## hexagonal praseodymium sesquioxide, on the r2SCAN structure
B3LYP results
remark: 4f levels left out
computed band gap: 5.59 eV
expt.: band gap = 3.8 eV (hexagonal)

## rock-salt rubidium hydride
BEEF-vdW results
computed band gap: 3.17 eV
expt.: optical gap = 4.91 eV (at an unstated temperature, by optical transmission)

## wurtzite BeO (P63mc), on the r2SCAN structure
DD-RSH-CAM results
computed band gap: 11.71 eV
expt.: band gap = 10.5 eV

## lithium trihydrogen selenite (No. 7), on the r2SCAN structure
PBE0 results
computed band gap: 6.63 eV
expt.: optical gap = 4.9 eV (single crystal, 293 K, optical absorption edge)

## orpiment (diarsenic trisulfide), on the r2SCAN+rVV10 structure
DFT-HSE06 results
computed band gap: 2.73 eV
expt.: band gap = 2.7 eV (monoclinic alpha (orpiment), optical absorption)

## h-YMO (No. 185)
revTPSS results
computed band gap: 0.65 eV
expt.: optical gap = 1.28 eV (hexagonal, single crystal, 298 K, absorption edge)

## cesium silver bismuth chloride double perovskite (No. 225)
r2SCAN0 results
computed band gap: 3.83 eV
expt.: band gap = 2.77 eV (cubic double perovskite, powder, optical absorption)

## Ti3O5(OH)2 (C2/m), on the r2SCAN+rVV10 structure
mTASK results
computed band gap: 4.19 eV
expt.: Ti3O5(OH)2 (layered trititanate, C2/m): band gap = 3.65 eV (nanostructure, UV-vis diffuse reflectance)

## thallium lead iodide (No. 63)
AM05 results
computed band gap: 2.11 eV
expt.: band gap = 2.17 eV (single crystal, UV-vis-IR absorption spectroscopy)

## Cu3PS4 (Pmn21)
PBE0 results
computed band gap: 3.19 eV

## rock-salt VO (Fm-3m), on the r2SCAN+U structure
CAM-B3LYP results
computed band gap: 6.82 eV

## LiAlSi2O6 (No. 15)
r2SCAN0 results
computed band gap: 8.96 eV